BiRuO3 (R3c, #161) (-3% biaxial strain in the (0001) plane) was studied in r2SCAN, where its volume equals 12.3 Å³/atom.
Ga3As2Sb (Imm2, #44) (on the lattice of In3As2Sb) was studied in PBE (remark: doubtful), where its shear modulus (Hill average) equals 23.74 GPa, its Young's modulus (Hill average) equals 47.67 GPa, its Poisson's ratio (Hill average) equals 0.004, its longitudinal speed of sound in a polycrystal equals 3.376 km/s, its transverse speed of sound in a polycrystal equals 2.383 km/s and its elastic Debye temperature equals 242.8 K.
TiTaO4 (Cmmm, #65) (at 10 GPa) was studied in WC, where its density of states within about 0.2 eV of the Fermi level equals 0.579 states/eV per atom and its largest spin moment on one atom equals 0.000 μB.
HfSiO4 (P2, #3) (-0.75% uniaxial strain along [010]) was studied in PBE, where its computed smallest direct gap equals 4.886 eV.
Within SevenNet-0 (machine-learned potential), VTiCN (P4/mmm, #123) is found to have a volume of 9.6 Å³/atom.
Within r2SCAN, CoNiSi4 (C2/m) is found to have a density of states within about 0.4 eV of the Fermi level of 0.175 states/eV per atom.
LiNbO3-type MgSnO3 was studied in PBEsol, where its density equals 5.665 g/cm³ and its mean distance to the nearest neighbour equals 2.040 Å.
Within r2SCAN, epsilon-TaN (P-62m, #189) is found to have a volume of 11.4 Å³/atom. As measured, it has a volume of 11.34 Å³/atom (diffraction).
Within GW (G₀W₀@LDA), ordered CdS0.5Se0.5 (P-4m2, #115) (+4.5% biaxial strain in the (001) plane) is found to have a computed band gap of 1.29 eV.
Within PBEsol, ZrOS (F-43m, #216) is found to have a mean electron mass of 0.44 m_e.
AlCu (P-6m2) (-1% uniaxial strain along [1-100]) was studied in EAM (force field), where its energy relative to the unstrained cell equals 0.530 meV/atom and its uniaxial stress, positive in tension equals -1.313 GPa.
Within PBE+D3(BJ), ordered MoSe1.5Te0.5 (P3m1, #156) is found to have a lowest optical phonon at the zone centre (negative if imaginary) of 31.12 cm⁻¹.
Within MACE-MPA-0+D3(BJ) (machine-learned potential), ordered MgSn0.5Si0.5O3 (R3, #146) (+1.2% uniaxial strain along [0001]) is found to have a volume of 10.2 Å³/atom.
Cd2PI (P3m1, #156) was studied in PBEsol, where its volume equals 31.0 Å³/atom.
Within r2SCAN, LaHg (Pm-3m) (on the lattice of LaZn) (remark: without LO-TO splitting) is found to have a top optical phonon of 103 cm-1.
Ti5Ga4 (P6_3/mcm, #193) was studied in PBEsol, where its volume equals 15.6 Å³/atom. In the lab, Ti5Ga4 (P63/mcm) shows a volume of 16.21 Å³/atom (diffraction).
MoGeSi (P2_1/m, #11) (+2% uniaxial strain along [100]) was studied in PET-OMat-S (machine-learned potential), where its volume equals 15.3 Å³/atom.
YSn3 (Fm-3m) (at 2 GPa) was studied in LDA, where its volume equals 25.5 Å³/atom.
Within r2SCAN+D3(BJ), ordered W0.75Mo0.25S1.5Te0.5 (Pm, #6) (+0.75% biaxial strain in the (001) plane) is found to have a mean electron mass of 0.67 m_e.
Al13Os4 (C2/m, #12) was studied in SCAN, where its density of states within about 0.4 eV of the Fermi level equals 0.235 states/eV per atom.
Within LDA, ordered In0.5Ga0.5Sb (P3m1, #156) (remark: without LO-TO splitting) is found to have a top optical phonon of 212 cm-1.
Within PBE+D3, Zn6S4TeSe (R3, #146) is found to have a hole mass (harmonic mean over directions) of 0.372 m_e.
Within SevenNet-l3i5 (machine-learned potential), ordered In0.5Al0.5O (R-3m, #166) (remark: without LO-TO splitting) is found to have a top optical phonon of 568 cm-1.
Within HSE06@PBE, ordered In0.5Ga0.5AlSe3 (R3, #146) (-1% uniaxial strain along [11-20]) (remark: doubtful: the step to a band edge, which was taken from another method's bands, may not hold here) is found to have a computed smallest direct gap of 1.109 eV.
Ti3MoRuCo (P4mm, #99) (+1% biaxial strain in the (001) plane) was studied in PBE, where its volume equals 14.8 Å³/atom.
Within PBEsol, K3Sb2Cl9 (P321, #150) (+3% biaxial strain in the (0001) plane) is found to have a volume of 33.2 Å³/atom.
Al2AsSb (P4/mmm) (at 4 GPa) was studied in r2SCAN, where its computed band gap equals 0.00 eV.
Within PBEsol, Pb5SeTe4 (I4/mmm) is found to have an energy of formation of -0.39 eV/atom.
Within PBE, Cu2TaNbO6 (R3) (at 6 GPa) (remark: doubtful) is found to have a hole mass (harmonic mean over directions) of 2.212 m_e.
Within r2SCAN, In2Ga2Al3Sb7 (I-4m2, #119) is found to have a hole mass (harmonic mean over directions) of 0.116 m_e.
cubic perovskite CaTiO3 (started as Pm-3m) was studied in TPSS (remark: doubtful: it includes the strain energy of another functional's geometry), where its energy of formation equals -3.16 eV/atom. Measurements on CaTiO3 (α) find a formation enthalpy of -1658.5 kJ/mol (298 K).
Within GFN1-xTB (tight binding), Ge (Fm-3m) is found to have a volume of 18.5 Å³/atom. Experimentally, Ge (Fd-3m) has a volume of 22.63 Å³/atom (diffraction).